Calculated properties

PBEsol run on tetragonal PdO (P42/mmc), at 10 GPa (remark: without LO-TO splitting) finished: highest Γ-point phonon frequency = 645 cm-1; vs experiment: PdO (P42/mmc) at ambient pressure: highest zone-centre phonon 651 cm⁻¹ (single crystal, polarized Raman scattering)
PBE run on HfWCN (P3m1, no. 156) finished: average volume per atom = 11.3 Å³/atom
PBEsol run on ordered Ba0.75Sr0.25 (Fm-3m, no. 225) finished: density of states N(E) averaged over approximately E_F ± 0.4 eV = 1.440 states/eV per atom, arithmetic mean of the Voigt and Reuss shear moduli = 6.16 GPa, Young's modulus (Voigt–Reuss–Hill average) = 15.34 GPa, maximum phonon frequency at Γ (simulation cell) = 85.15 cm-1, enthalpy of mixing ΔH_mix with respect to pure Im-3m barium and Im-3m strontium = 3.794 meV atom⁻¹, ν_VRH = 0.245
PET-OMat-S (machine-learned potential) run on WTiN (Pmn2_1, no. 31) finished: bulk modulus B = 259 GPa